Sn2Ge3Se5 (#12) / DFT (PBE) / volume 25 Å³/atom
Sb (Pm-3m) / TPSS / volume 30 Å³/atom [experiment: volume = 31.55 Å³/atom (diffraction)]
PbGa2O4 (lead gallium oxide) (#9), +0.75% isotropic strain within the (001) plane / DFT (PBE) / volume 16 Å³/atom [experiment: unstrained PbGa2O4 (P1): volume = 15.07 Å³/atom (diffraction)]
ScInN2 (R-3m) / SevenNet-l3i5+D3(BJ) (machine-learned potential) / volume 12 Å³/atom
Fe9Si4C2 (#121) / DFT (PBE) / volume 10 Å³/atom
FePtNi (P3m1) / DFT (PBEsol) / volume 13 Å³/atom
LiVSe2 (R-3m), at 2 GPa / PET-OMat-S (machine-learned potential) / volume 18 Å³/atom
Cu11Ni (P-6m2) / PET-OMat-S (machine-learned potential) / volume 12 Å³/atom
ZrTiMo4N6 (zirconium titanium molybdenum nitride) (#164) / DFT (PBEsol) / volume 10 Å³/atom
BN (Fmm2), -2% uniaxial strain along [001] / GFN1-xTB (tight binding) / volume 9 Å³/atom [experiment: unstrained BN (F-43m): volume = 5.91 Å³/atom (diffraction)]
Ti3MoSi4 (titanium molybdenum silicide) (#47) / PET-OMat-S (machine-learned potential) / volume 15 Å³/atom
Ba3WSe6 (barium tungsten selenide) (#225) / PET-MAD-S 1.6 (machine-learned potential) / volume 33 Å³/atom